crystal & case & experiment & theory & remark & result \\
\hline
α-germanium telluride & - & shear modulus 20 GPa (resonant ultrasound spectroscopy at room temperature), Young's modulus 50.9 GPa (resonant ultrasound spectroscopy at room temperature), Poisson's ratio 0.27 (resonant ultrasound spectroscopy at room temperature) & r²SCAN+rVV10 & - & rigidity modulus μ of the isotropic aggregate 28.6 GPa; aggregate Young's modulus 68.2 GPa; polycrystalline Poisson's ratio ν 0.193; elastic modulus C$_{11}$ 101 GPa; elastic modulus C$_{12}$ 19.3 GPa; elastic modulus C$_{13}$ 20.7 GPa \\
kesterite copper magnesium tin selenide & Sn-on-Mg antisite (Sn$_\text{Mg}$) & - & HSE06 & further charges may be stable & (+/2+) charge transition level above the VBM 0.51 eV; (+/2+) charge transition level below the CBM 0.46 eV; (0/+) charge transition level above the VBM 0.75 eV; (0/+) charge transition level below the CBM 0.22 eV \\